First-principles data

Within PBE0, Mg(HF)$_{2}$(BF$_{4}$)$_{2}$ in P2$_{1}$/c, no. 14 is found to have an E$_{g}$^PBE0 of 11.32 eV. Ba$_{2}$Mn$_{3}$Sb$_{2}$Te$_{2}$ in P$\bar{4}$m2, no. 115 was studied in DFT-HSE06, where its theoretical minimum direct band gap equals 1.20 eV. Measurements on Na2Mg(CO3)2 (R-3) find a bulk modulus of 68.6 GPa (single crystal, synchrotron single-crystal XRD in a diamond-anvil cell). Within DFT-r2SCAN, eitelite Na$_{2}$Mg(CO$_{3}$)$_{2}$ is found to have a bulk modulus of 76 GPa. KYbF3 in Pnma was studied in DFT-PBE, where its cell volume per atom equals 18.3 A^3/atom. Experiment gives TiH2 (Fm-3m) a formation enthalpy of -144.4 kJ/mol (powder, experimental value quoted from a compilation). Within DFT-r2SCAN, titanium hydride (TiH$_{2}$) in P6$_{3}$/mmc, no. 194 is found to have a formation enthalpy of -0.49 eV/atom. LiCuB$_{2}$Se$_{4}$ in I$\bar{4}$, no. 82 was studied in r2SCANh, where its cell volume per atom equals 17.1 A^3/atom. Within DFT-r2SCAN, the Ba-Ga compound BaGa$_{4}$ in I4/mmm, no. 139 is found to have a density of 6.18 g/cm^3, a signed distance to the hull of all other phases (positive above) of -121 meV per atom, a crystal binding energy relative to isolated atoms of 3.19 eV/atom and a density of states at the Fermi energy of 0.25 per eV per atom. Within DFT-r2SCAN, Fe$_{3}$Co$_{3}$SiP$_{2}$ in P$\bar{6}$2m, no. 189 is found to have a site magnetic moment (max.) of 2.51 Bohr magnetons, a volume magnetization μ$_{0M}$ of 0.99 T, a Fermi-level spin polarization magnitude of 9 % and an energy of the lowest non-ferromagnetic order relative to the ferromagnetic state of 66 meV per magnetic atom. CsCu(ClO$_{4}$)Cl$_{2}$ in Cmcm, no. 63 was studied in DFT-r2SCAN, where its net spin moment equals 0.00 μ_B/atom. Within r2SCAN+rVV10, cesium platinum oxide (Cs$_{4}$PtO$_{4}$) in C2/m, no. 12 is found to have a site magnetic moment (max.) of 0.65 Bohr magnetons, a volume magnetization μ$_{0M}$ of 0.00 T and an energy of the lowest non-ferromagnetic order relative to the ferromagnetic state of -5 meV per magnetic atom. Within PBEsol, Reuss's bound at 300 K, cadmium beryllium sulfide (Cd$_{3}$BeS$_{4}$) in I$\bar{4}$2m, no. 121 is found to have a PBEsol-calculated K$_{Reuss}$ at 300 K of 67 GPa. calcium thorium platinum antimonide (CaThPt$_{2}$Sb$_{2}$) in P$\bar{4}$m2, no. 115 was studied in DFT-HSE06, where its theoretical minimum direct band gap equals 0.47 eV. In experiments on SiO2 (phase not stated), the band gap is 9.0 eV (indirect). Within DFT-HSE06, SiO$_{2}$ in I$\bar{4}$m2, no. 119 is found to have a theoretical energy gap of 7.47 eV. Within r2SCAN+U, Rb2Co2O5 in R-3m is found to have a theoretical minimum direct band gap of 1.77 eV. lanthanum chromium arsenide (La$_{3}$CrAs$_{5}$) in P6$_{3}$/mcm, no. 193 was studied in DFT-r2SCAN, where its formation enthalpy equals -1.24 eV/atom. AcCuO₂ in R3̄m, rhombohedral was studied in r2SCAN+rVV10, where its theoretical energy gap equals 2.54 eV. Within HSE06+D3, cesium thallium copper fluoride (Cs$_{2}$TlCuF$_{6}$) in Fm$\bar{3}$m, no. 225 is found to have a net spin moment of 0.00 μ_B/atom. calcium lanthanum carbide (CaLa$_{2}$C) in R$\bar{3}$m, no. 166 was studied in DFT-PBE, where its net spin moment equals 0.00 μ_B/atom. Within DFT-r2SCAN, the Pt-Sn compound PtSn$_{4}$ in Ccce, no. 68 is found to have a filled d-band upper edge position of -2.40 eV. Within DFT-r2SCAN, Ag2BiO3 in Pnn2 is found to have a density of 8.60 g/cm^3, a signed distance to the hull of all other phases (positive above) of -3 meV per atom and a crystal binding energy relative to isolated atoms of 3.40 eV/atom. cerium magnesium fluoride (CeMgF$_{6}$) in P4$_{2}$/m, no. 84 was studied in the RPA on the volume (on PBEsol's orbitals), where its RPA equilibrium volume equals 12.29 A^3/atom. LiTaOsSn in F-43m was studied in DFT-r2SCAN, where its shear modulus equals 88 GPa and its elastic modulus (E) equals 229 GPa. Within PBEsol+DMFT at 600 K with a fixed double counting, paramagnetic, the Sc-Zr-Co compound ScZrCo$_{2}$ in Fm$\bar{3}$m, no. 225 (double counting: fixed, kelvin: 600) is found to have a paramagnetic DMFT band gap of 0.0 eV, a DMFT quasiparticle mass enhancement m*/m$_{b}$ of 1.7, an electronic specific heat coefficient γ per formula unit from dynamical mean-field theory of 17.0 mJ/(mol K²), a maximum persistent local magnetic moment along one axis in the paramagnetic state (DMFT) of 0.4 Bohr magnetons and a maximum instantaneous local moment along a single axis (DMFT) of 1.47 Bohr magnetons. Within DFT-HSE06, lead hafnium oxide (PbHfO$_{3}$) in R3c, no. 161 is found to have a net spin moment of 0.00 μ_B/atom. Within DFT-r2SCAN, iron beryllium silicide (Fe$_{3}$BeSi$_{3}$) in I4mm, no. 107 is found to have a net spin moment of 0.00 μ_B/atom. PdSe$_{2}$Br$_{6}$ in P$\bar{1}$, no. 2 was studied in r2SCAN+rVV10, where its density equals 4.55 g/cm^3, its signed distance to the hull of all other phases (positive above) equals 0 meV per atom and its crystal binding energy relative to isolated atoms equals 2.32 eV/atom. Measurements on FeCo (phase not stated) find a resistivity of 7 μΩ cm (nominal 50% Fe, 50% Co alloy (Permendur)). Within phonons alone in PBEsol, with the spins held in order, at 300 K, B2 FeCo in Pm-3m is found to have a resistivity due to electron-phonon scattering at 300 K of 2.44 μΩ·cm and a phonon-limited electron mean free path at 300 K of 59.9 nm. LuZr2Te2 in I4mm was studied in DFT-PBE, where its formation enthalpy equals -0.73 eV/atom. the U-Sc-Co-Ir compound UScCoIr$_{5}$ in P4/mmm, no. 123 was studied in DFT-PBE, where its cell volume per atom equals 15.6 A^3/atom. Within r2SCAN+rVV10, potassium silver iron iodide (K$_{2}$AgFeI$_{6}$) in P2$_{1}$/c, no. 14 is found to have a formation enthalpy of -0.82 eV/atom. yttrium chloride (YCl$_{3}$) in C2/m, no. 12 was studied in G0W0 from r2SCAN, before the exciton, where its one-shot GW bandgap before subtracting the exciton binding energy equals 7.70 eV. Cs6PtI2 in Fm-3m was studied in DFT-PBE, where its density equals 3.48 g/cm^3, its signed distance to the hull of all other phases (positive above) equals 105 meV per atom, its crystal binding energy relative to isolated atoms equals 1.99 eV/atom and its density of states at the Fermi energy equals 0.16 per eV per atom.